{"compound": "cubic NbAu7", "space_group": "Im-3m", "method": "PBE", "mean atomic volume [Å³ per atom]": 18.0}
{"compound": "trigonal VMoSSe3", "space_group": "P3m1", "method": "rev-vdW-DF2", "mean atomic volume [Å³ per atom]": 19.6}
{"compound": "Zn2PdAl", "space_group": "F-43m", "method": "revPBE", "mean atomic volume [Å³ per atom]": 15.0}
{"compound": "orthorhombic In5Al2PAs6", "space_group": "Imm2", "system": "-1.5% equibiaxial strain in (001)", "method": "PBEsol", "mean atomic volume [Å³ per atom]": 25.8}
{"compound": "tetragonal Cu4CdZnSn2S8", "space_group": "P-42m", "system": "+1% equibiaxial strain in (001)", "method": "PBEsol", "mean atomic volume [Å³ per atom]": 20.2}
{"compound": "WTeS6", "space_group": "R-3", "method": "PET-OMAD-S (machine-learned potential)", "mean atomic volume [Å³ per atom]": 20.4}
{"compound": "monoclinic Hf2TiGeO8", "space_group": "Cm", "method": "PBEsol", "mean atomic volume [Å³ per atom]": 13.0}
{"compound": "HfGeSi2O8", "space_group": "C2/m", "method": "SevenNet-0 (machine-learned potential)", "mean atomic volume [Å³ per atom]": 9.5}
{"compound": "HgZnTe2", "space_group": "P-4m2", "system": "-0.75% uniaxial strain along [110]", "method": "PBE+D4", "mean atomic volume [Å³ per atom]": 31.9}
{"compound": "Al5P4As", "space_group": "I-4", "method": "r²SCAN", "mean atomic volume [Å³ per atom]": 21.0}
{"compound": "4H-SiC", "space_group": "P6_3mc", "system": "uniaxial strain ∥ [1-100]: +0.8%", "method": "Vashishta (force field)", "mean atomic volume [Å³ per atom]": 10.3, "observed": "unstrained SiC (27-layer polytype, R3m): volume 10.34 Å³/atom (diffraction)"}
{"compound": "hexagonal BN", "space_group": "P-6m2", "method": "LDA", "mean atomic volume [Å³ per atom]": 8.5, "observed": "BN (F-43m): volume 5.91 Å³/atom (diffraction)"}
{"compound": "orthorhombic LaAsO4", "space_group": "Cmc2_1", "method": "SevenNet-l3i5 (machine-learned potential)", "mean atomic volume [Å³ per atom]": 12.9}
{"compound": "monoclinic Co3Pd2Si10", "space_group": "C2/m", "method": "r²SCAN", "mean atomic volume [Å³ per atom]": 13.7}
{"compound": "hcp Ag", "method": "EAM (force field)", "mean atomic volume [Å³ per atom]": 17.2, "observed": "volume 17.81 Å³/atom (diffraction)"}
{"compound": "NaYMn3O8", "space_group": "P3m1", "method": "PBE+U", "mean atomic volume [Å³ per atom]": 11.7}
{"compound": "triclinic RbV8O16", "space_group": "P-1", "method": "PBE+U", "mean atomic volume [Å³ per atom]": 12.3}
{"compound": "tetragonal YGa2AlN4", "space_group": "I-4m2", "method": "PET-OMAD-S (machine-learned potential)", "mean atomic volume [Å³ per atom]": 10.7}
{"compound": "tetragonal Pb2SSe", "space_group": "P4/mmm", "method": "PBEsol", "mean atomic volume [Å³ per atom]": 27.1}
{"compound": "B1 BaO", "method": "PET-OMat-S (machine-learned potential)", "mean atomic volume [Å³ per atom]": 22.1}
{"compound": "cubic CsPbBr3", "system": "+0.75% equibiaxial strain in (001)", "method": "PBE", "mean atomic volume [Å³ per atom]": 43.9, "observed": "unstrained CsPbBr3 (Pm-3m): volume 40.45 Å³/atom (diffraction)"}
{"compound": "monoclinic FeTaO4", "space_group": "C2/m", "method": "PET-OMat-S (machine-learned potential)", "mean atomic volume [Å³ per atom]": 13.2}
{"compound": "monoclinic Ag3PO4", "space_group": "C2/c", "system": "+2% equibiaxial strain in (010)", "method": "PBE", "mean atomic volume [Å³ per atom]": 14.6, "observed": "unstrained Ag3PO4 (P-43n): volume 13.68 Å³/atom (diffraction)"}
{"compound": "trigonal Cs2PtC2", "space_group": "P-3m1", "system": "-2.25% equibiaxial strain in (10-10)", "method": "PBE", "mean atomic volume [Å³ per atom]": 29.2, "observed": "unstrained Cs2PtC2 (P-3m1): volume 28.71 Å³/atom (diffraction)"}